crystal  symmetry  system  method  remark  result  measured
Cd3Zn  Fm-3m  -  DFT-HSE06  -  N(E) within ~0.2 eV of E_F 0.306 states/eV per atom; average band velocity magnitude at E_F 17.72 10⁵ m/s  -
intermetallic CdPtSn  F-43m  -  DFT-r2SCAN  -  N(E) within ~0.2 eV of E_F 0.382 states/eV per atom; average band velocity magnitude at E_F 11.06 10⁵ m/s; Voigt–Reuss–Hill shear modulus 26.18 GPa; Young's modulus (Voigt–Reuss–Hill average) 72.59 GPa; C11 138.8 GPa; C12 90.20 GPa  -
Mn5Ge  R32  -  optB88-vdW  not the ground state  N(E) within ~0.2 eV of E_F 1.437 states/eV per atom; spin polarization near E_F 7.49 %; maximum local spin moment 1.124 μ_B  -
OsF6  R-3  -  vdW-DF2  -  N(E) within ~0.2 eV of E_F 0.875 states/eV per atom; spin polarization near E_F 100 %; maximum local spin moment 1.302 μ_B  -
L12 PtFe3  -  -  optB88-vdW  doubtful: the cells may differ in a second way, such as a distortion that only some of them made, so their differences needn't come from the stated change  N(E) within ~0.2 eV of E_F 1.208 states/eV per atom  -
W4Mo3  R-3m  -2.4% biaxial strain in the (0001) plane  DFT-r2SCAN  -  N(E) within ~0.2 eV of E_F 0.472 states/eV per atom; strain energy per atom 29.54 meV/atom; average in-plane stress (σ_xx + σ_yy)/2 (tensile > 0) -12.50 GPa  -
tantalum niobium carbide (Ta4Nb2C3)  P3m1  -  DFT-HSE06  -  N(E) within ~0.2 eV of E_F 0.198 states/eV per atom; Voigt–Reuss–Hill shear modulus 149.5 GPa; Young's modulus (Voigt–Reuss–Hill average) 378.6 GPa; C11 490.5 GPa; C12 180.8 GPa; C13 138.7 GPa  -
potassium tungsten fluoride (K2WF6)  P-62m  -  DFT-r2SCAN  -  N(E) within ~0.2 eV of E_F 0.989 states/eV per atom  -
intermetallic Y2ZnIn  P4/mmm  -  DFT (LDA)  -  N(E) within ~0.2 eV of E_F 0.766 states/eV per atom; average band velocity magnitude at E_F 3.143 10⁵ m/s  -
ruthenium antimonide (Ru2Sb3)  R-3c  on the lattice of Fe2Sb3  DFT-PBEsol  -  N(E) within ~0.2 eV of E_F 0.562 states/eV per atom  -
intermetallic CuNiPt6  I4/mmm  -  DFT-r2SCAN  -  N(E) within ~0.2 eV of E_F 1.433 states/eV per atom  -
ε-Co3N  -  +1.6% biaxial strain in the (10-10) plane  DFT-r2SCAN  -  N(E) within ~0.2 eV of E_F 0.962 states/eV per atom; spin polarization near E_F -73.88 %; maximum local spin moment 1.349 μ_B  -
HfSbTe4  C2/m  -  vdW-DF2  -  N(E) within ~0.2 eV of E_F 0.693 states/eV per atom  -
magnesium aluminum nitride (MgAl2N)  P63/mmc  -  DFT-PBEsol  doubtful  N(E) within ~0.2 eV of E_F 0.237 states/eV per atom  -
intermetallic W2RuCo3  R-3m  on the lattice of Nb2RuCo3  DFT-r2SCAN  doubtful: the cells may be in different spin or electronic states, so their differences needn't come from the stated change  N(E) within ~0.2 eV of E_F 0.843 states/eV per atom  -
intermetallic FeAl  Pm-3m  +2% uniaxial strain along [110]  MS0  doubtful: the cells may be in different spin or electronic states, so their differences needn't come from the stated change  N(E) within ~0.2 eV of E_F 0.457 states/eV per atom; average band velocity magnitude at E_F 3.999 10⁵ m/s; spin polarization near E_F -63.42 %; maximum local spin moment 0.763 μ_B; strain energy per atom -53.26 meV/atom; uniaxial tensile stress (negative in compression) -4.570 GPa  unstrained FeAl (Pm-3m): ordered moment 0 μB (for Fe)
TaV7  I4/mmm  at 8 GPa  DFT-r2SCAN  -  N(E) within ~0.2 eV of E_F 1.604 states/eV per atom  -
barium yttrium rhenium phosphide (BaYRe4P4)  P4/mmm  at 3 GPa  DFT (LDA)  -  N(E) within ~0.2 eV of E_F 0.556 states/eV per atom  -
hafnium oxide (Hf2O)  P42/mnm  -  DFT-r2SCAN  -  N(E) within ~0.2 eV of E_F 0.393 states/eV per atom  -
intermetallic TiAu2Zn  P4/mmm  -  DFT-PBEsol  -  N(E) within ~0.2 eV of E_F 0.709 states/eV per atom; average band velocity magnitude at E_F 4.784 10⁵ m/s; spin polarization near E_F 6.74 %; Voigt–Reuss–Hill shear modulus 40.37 GPa; Young's modulus (Voigt–Reuss–Hill average) 110.6 GPa; C11 155.1 GPa  -
intermetallic Mg4RuAu3  P4/mmm  -  SCAN  -  N(E) within ~0.2 eV of E_F 0.525 states/eV per atom  -
intermetallic Mn7Ni  Pmmm  +4.5% biaxial strain in the (001) plane  DFT-PBEsol  doubtful  N(E) within ~0.2 eV of E_F 1.284 states/eV per atom; spin polarization near E_F 3.87 %; maximum local spin moment 2.018 μ_B; strain energy per atom 26.40 meV/atom; average in-plane stress (σ_xx + σ_yy)/2 (tensile > 0) 8.271 GPa  -
Ni2Ge  P-62m  -1% biaxial strain in the (0001) plane  DFT-PBEsol  -  N(E) within ~0.2 eV of E_F 0.361 states/eV per atom; strain energy per atom 1.413 meV/atom; average in-plane stress (σ_xx + σ_yy)/2 (tensile > 0) -2.002 GPa  -
intermetallic Pd2NiSn4  C2/m  -  optPBE-vdW  -  N(E) within ~0.2 eV of E_F 0.418 states/eV per atom  -